Calculated properties

Calculations on zincblende hafnium nitride with MACE-MPA-0 (machine-learned potential) yield a formation energy of -1.5 eV/atom. When HfN (Fm-3m) is measured, the formation enthalpy is -373.6 kJ/mol (298 K, Kubaschewski thermochemical tables).

With DFT-r2SCAN, we obtain for TiMnPdCd (space group Pmmm) (remark: doubtful: it includes the strain energy of another functional's geometry) a formation energy of -0.2 eV/atom.

Calculations on Ag<sub>2</sub>CuSnTe<sub>4</sub> (space group Aem2) with PET-OMat-S (machine-learned potential) yield a formation energy of -0.1 eV/atom.

Calculations on InSbS<sub>2</sub> (space group P2/m) with PET-MAD-S 1.6 (machine-learned potential) yield a formation energy of -0.5 eV/atom.

With DFT-r2SCAN, we obtain for SnGe<sub>2</sub>C<sub>3</sub>Si<sub>2</sub> (space group P1) a formation energy of 0.4 eV/atom.

With DFT-HSE06, we obtain for Sc<sub>5</sub>Ga<sub>4</sub> (space group C2/m) a formation energy of -0.6 eV/atom.

Calculations on Zn2NF (space group Fd-3m) with DFT-HSE06 (remark: doubtful: it includes the strain energy of another functional's geometry) yield a formation energy of -0.8 eV/atom.

Calculations on Sb4SSeTe4 (space group Cm) with PET-MAD-S 1.6+D3(BJ) (machine-learned potential) yield a formation energy of -0.2 eV/atom.

With DFT-r2SCAN, we obtain for Ti<sub>2</sub>CoCuAl<sub>4</sub> (space group R-3m) a formation energy of -0.2 eV/atom.

Calculations on KTe3 (space group C2/m) with DFT-HSE06 (remark: doubtful: it includes the strain energy of another functional's geometry) yield a formation energy of -0.4 eV/atom.

Calculations on CoAg<sub>7</sub> (space group I4/mmm) with SevenNet-0 (machine-learned potential) yield a formation energy of 0.2 eV/atom.

Calculations on Cs<sub>5</sub>KBi<sub>2</sub> (space group P-6m2) with DFT-r2SCAN yield a formation energy of -0.5 eV/atom.